Calculated properties

## NiCo2Si2 [P3m1]
GGA-PBEsol results
B0: 216 GPa

## Al2 N6 Sc3 Y1 [P-3m1]
PET-OMAD-S (machine-learned potential) results
B0: 203 GPa

## Ag2 As1 Ba2 Bi1 [P-6m2]
PET-MAD-S 1.6 (machine-learned potential) results
B0: 42 GPa

## Al2 Ga2 P3 Sb1 [R3m]
GGA-PBEsol results
B0: 72 GPa

## Pb2Si3Ge5 [R3m]
PET-OMAD-S (machine-learned potential) results
B0: 55 GPa

## HfTi3Ga2 [P-3m1]
GGA-PBEsol results
B0: 129 GPa

## Mg2La2Cu2Si3Ge [C2]
GGA-PBEsol results
B0: 86 GPa

## Au1 Cl1 Rb2 [Cmcm]
GGA-PBEsol results
B0: 15 GPa

## Hf2PdIr [Fm-3m]
GGA-PBEsol results
B0: 196 GPa

## Hg1 S1 Se1 Zn1 [R3m]
GGA-PBEsol results
B0: 61 GPa

## C2 Pb1 Si5 [Amm2]
GFN1-xTB (tight binding) results
B0: 108 GPa

## Mg2Ge4Te2SSe3 [Cm]
GGA-PBEsol results
B0: 45 GPa

## Au5In [P4/mmm]
PET-OMAD-S (machine-learned potential) results
B0: 132 GPa

## Ru2PtNi [Cmmm]
HSE03 results
B0: 298 GPa

## LiTlS [P4/nmm]
rev-vdW-DF2 results
B0: 27 GPa

## N1 Nd3 Si1 [Pm-3m]
MACE-MPA-0 (machine-learned potential) results
B0: 88 GPa

## La1 N4 Zr3 [Pm-3m]
GGA-PBEsol results
B0: 221 GPa

## Cd1 Cu2 S4 Ti1 [I-42m]
PET-MAD-S 1.6 (machine-learned potential) results
B0: 79 GPa

## Li2TeBr6 [R-3]
DFT-LDA results
B0: 28 GPa

## O3 Si1 Sr1 [P2_12_12_1]
GGA-PBEsol results
B0: 61 GPa
lab value: O3 Si1 Sr1 (Pm-3m): bulk modulus 211 GPa (diamond-anvil cell P-V data)

## As1 Na4 P1 Zn1 [R3m]
PET-OMat-S (machine-learned potential) results
B0: 23 GPa

## Pd5 Pt1 V2 [I4/mmm]
SevenNet-l3i5 (machine-learned potential) results
remark: not the ground state
B0: 189 GPa

## As3 Be1 Cd1 Sb1 Sn2 [Cm]
MACE-MPA-0 (machine-learned potential) results
B0: 53 GPa

## Al2 Ga1 La1 Pd1 [Imm2]
GGA-PBEsol results
B0: 92 GPa

## Mo1 Pd1 Ti4 [P4/mmm]
MACE-MPA-0 (machine-learned potential) results
remark: doubtful: the cell is unstable against strain in DFT
B0: 144 GPa

## Nb1 Ta5 Te6 [P-62m]
GGA-PBEsol results
B0: 140 GPa

## Hf1 V1 W2 [F-43m]
GGA-PBEsol results
B0: 222 GPa

## Cd1 Pb3 S1 Se3 [Cm]
GGA-PBEsol results
B0: 57 GPa

## Al1 Nb1 Zr1 [P6_3/mmc]
GGA-PBEsol results
B0: 138 GPa

## C2 Ga1 Mo2 Ti1 [P6_3/mmc]
GGA-PBEsol results
B0: 241 GPa

## Be1 Cu2 F8 Mg1 [P-1]
SevenNet-l3i5 (machine-learned potential) results
B0: 80 GPa

## Hf1 O4 Zn2 [Imma]
GGA-PBEsol results
B0: 160 GPa